Simulation summary

[DFT (r2SCAN)] In2AlP2As (space group P3m1): elastic constant C33 = 140.2 GPa, elastic constant C44 = 32.47 GPa, Poisson's ratio (Voigt–Reuss–Hill average) = 0.279, Vickers hardness (empirical model) = 5.522 GPa, speed of sound (longitudinal, polycrystalline) = 5.204 km/s, transverse elastic wave velocity in the polycrystal = 2.882 km/s
[DFT (LDA)] Al2ScBiO6 (space group #121), at a pressure of 8 GPa: conduction-band effective mass = 0.28 m_e
[DFT (r2SCAN)] GaIn2N3 (space group P3m1): V/N = 14 Å³ per atom
[PET-OMat-S (machine-learned potential)] Ru2FePb (space group Fm-3m): V/N = 16 Å³ per atom
[DFT (r2SCAN)] PtCoAl2 (space group Fm-3m): density of states within about 0.2 eV of the Fermi energy = 0.197 states/eV per atom, mean carrier speed at the Fermi energy = 9.784 10⁵ m/s, spin polarization ratio near the Fermi energy = 37.42 %, maximum local spin moment = 1.303 μ_B
[DFT (PBEsol)] SnAuCdLi (space group #216): V/N = 19 Å³ per atom
[DFT (PBEsol)] LiAu (space group #194) (remark: without LO-TO splitting): maximum zone-center phonon frequency (no LO-TO splitting) = 351 cm^-1
[DFT (PBEsol)] VHfN2 (space group #123): E_form = -1.4 eV per atom
[optB88-vdW] rhombohedral GeSe (space group #160): V/N = 25 Å³ per atom [lab value: GeSe (Pnma): volume = 22.91 Å³/atom (diffraction)]
[MACE-MPA-0 (machine-learned potential)] NaBi3 (space group Pm-3m): V/N = 31 Å³ per atom
[DFT (PBEsol)] Ga4Te2SeS, sheet, +2% uniaxial strain along a shortest lattice vector, other dimensions held (remark: doubtful): IP = 5.6 eV
[HSE06@PBE] SnZrBa2O6 (space group #123), under a pressure of 8 GPa, starting symmetry P4/mmm: calculated lowest direct bandgap = 6.077 eV [lab value: BaZr0.5Sn0.5O3 (alloy, Pm-3m) at ambient pressure: band gap = 4.2 eV (UV-vis diffuse reflectance at room temperature)]
[DFT (PBE)] PbCdS2 (space group P3m1), at 4 GPa: V/N = 28 Å³ per atom
[DFT (PBEsol)] D03 Fe3Ga (space group Fm-3m), at 5 GPa: V/N = 11 Å³ per atom [lab value: Fe3Ga (Pm-3m) at ambient pressure: volume = 12.45 Å³/atom (diffraction)]
[DFT (PBEsol)] NbMoN2 (space group P-3m1), +2% biaxial strain in the (10-10) plane, other dimensions held: ⟨dNN⟩ = 2.202 angstrom, minimum distance from Mo to its nearest neighbors = 2.193 angstrom, longest Mo–neighbour distance in the first coordination sphere = 2.199 angstrom
[DFT (PBEsol)] thiospinel Ti2CuS4, +2% (001) biaxial strain (remark: doubtful): density of states within about 0.4 eV of the Fermi energy = 0.480 states/eV per atom
[DFT (PBE)] FeSc6Sb2 (space group #189): density of states within about 0.2 eV of the Fermi energy = 0.971 states/eV per atom
[MACE-MPA-0 (machine-learned potential)] ordered GeSe0.25Te0.75 (space group #123): arithmetic mean of the Voigt and Reuss shear moduli = 31.45 GPa, Hill-averaged Young's modulus = 78.43 GPa, elastic constant C11 = 92.70 GPa, elastic constant C12 = 56.30 GPa, elastic constant C13 = 5.77 GPa, elastic constant C33 = 143.9 GPa
[DFT (PBE)] InGaSb2 (space group P3m1), -3% uniaxial strain along [1-100] (remark: without LO-TO splitting): maximum zone-center phonon frequency (no LO-TO splitting) = 199 cm^-1
[SevenNet-0+D3(BJ) (machine-learned potential)] In4SnSiO10 (space group Amm2): lowest zone-center optical phonon frequency (negative if imaginary) = -281.9 cm^-1
[DFT (PBEsol)] VLuO3 (space group #221), in the unit cell of PrVO3 (remark: doubtful): net magnetization = 0.1 μB/atom
[DFT (PBE)] ordered Ta0.5Nb0.5N (space group #187), uniaxial strain ∥ [0001]: -2%: V/N = 11 Å³ per atom
[DFT (PBE)] TiCl3, sheet: ⟨dNN⟩ = 2.427 angstrom, vertical distance between the top and bottom atoms = 2.819 angstrom, avg. NN distance at the Ti site (6 neighbors) = 2.427 angstrom
[DFT (PBE)] D019 SnTi3: V/N = 18 Å³ per atom